DFT results

| crystal | symmetry | case | theory | remark | result | measured |
|---|---|---|---|---|---|---|
| Mn2FeCo | Pmm2 | +1% uniaxial strain parallel to [001] | MACE-MPA-0 (machine-learned potential) | - | strain energy per atom 0.913 meV/atom; applied uniaxial stress (σ > 0 for tension) 2.747 GPa | - |
| NbMo2ReS8 | P-6m2 | - | PBE+D3(BJ) | - | E_form -0.88 eV/atom | - |
| Li2ZrF6 (lithium hexafluorozirconate) | P-31m | under biaxial strain of +0.5% in the (0001) plane | CHGNet 0.3.0 (machine-learned potential) | - | V/N 11.7 Å^3/atom | unstrained Li2ZrF6 (P-31m): volume 11.09 Å³/atom (diffraction) |
| AlPS4 (aluminum thiophosphate) | - | two-dimensional crystal | DFT (PBE) | - | E_vac − E_VBM 6.19 eV | - |
| TiNiSi2 | P4/mmm | - | DFT (PBE) | - | E_form -0.51 eV/atom | - |
| Ti3Hf2Zr3Si8 | Pmm2 | - | DFT (r2SCAN) | doubtful: it includes the strain energy of another functional's geometry | E_form -0.49 eV/atom | - |
| BaSrZr2O6 | Amm2 | - | DFT (PBEsol) | without LO-TO splitting | highest phonon wavenumber at q = 0 (without LO–TO splitting) 752 cm⁻¹ | - |
| TiTaSi | Pnma | - | AM05 | - | DOS near E_F (about ±0.4 eV) 0.571 states/eV per atom | - |
| VNb5N6 | P-6m2 | - | PET-OMat-S (machine-learned potential) | - | incompressibility 317 GPa | - |
| WRuN | P4/nmm | +1.2% uniaxial strain parallel to [100] | PET-OMat-S (machine-learned potential) | - | V/N 11.7 Å^3/atom | - |
| CdZn5As4 | P-42m | - | DFT (PBEsol) | - | V/N 20.9 Å^3/atom | - |
| WMoN2 | Pmm2 | +1.5% uniaxial strain along [100] | DFT (PBE) | - | V/N 10.4 Å^3/atom | - |
| Ge5Sn | P2/m | - | GFN1-xTB (tight binding) | - | V/N 25.5 Å^3/atom | - |
| Ca4HfN4 | P-1 | +2% biaxial strain in the (100) plane, other dimensions held | DFT (r2SCAN) | - | effective mass of electrons 0.41 mₑ | - |
| BiInTe3 | - | two-dimensional crystal | SCAN | doubtful | E_vac − E_VBM 5.30 eV | - |
| HgMg3S2Se2 | P3m1 | under biaxial strain of -3% in the (11-20) plane | GW (G0W0 from PBE) | - | calculated energy band gap 1.85 eV | - |
| MoReSe4 | P-6m2 | - | PW91 | - | DOS near E_F (about ±0.2 eV) 0.625 states/eV per atom; maximum local spin moment 0.000 μB | - |
| AlBAs2 | P-6m2 | - | PBE+D3(BJ) | without LO-TO splitting | highest phonon wavenumber at q = 0 (without LO–TO splitting) 568 cm⁻¹ | - |
| HfSeTe | P3m1 | - | PBE+D3(BJ) | - | V/N 26.6 Å^3/atom | - |
| ScGaO3 | P63/mmc | +2% biaxial strain in (0001), no Poisson relaxation | DFT (PBEsol) | - | harmonic average of the effective mass of holes over crystal directions 1.068 mₑ; mean in-plane normal stress in the tension-positive convention 8.192 GPa | - |
| zinc-blende CdSe | F-43m | - | DFT (PBEsol) | - | cell length a 6.084 Å; ρ 5.644 g cm⁻³; nearest-neighbor distance averaged over all atoms 2.635 Å | a = 6.05 Å (cubic, 300 K), density 5.66 g/cm³ (zinc blende) |
| BaCl2 (barium chloride) | Pnma | - | PBEsol+D3(BJ) | - | effective mass of electrons 0.65 mₑ | - |
| Ba2CaWO6 (barium calcium tungstate) | I4/m | - | RPBE | doubtful: it includes the strain energy of another functional's geometry | E_form -2.83 eV/atom | - |
| Al2PAs | P3m1 | under +1.2% shear between [1-100] and [0001] | DFT (PBEsol) | - | nearest-neighbor distance averaged over all atoms 2.394 Å; shortest center-to-vertex distance in the As coordination polyhedron 2.429 Å; longest As–neighbour distance in the first coordination sphere 2.463 Å | - |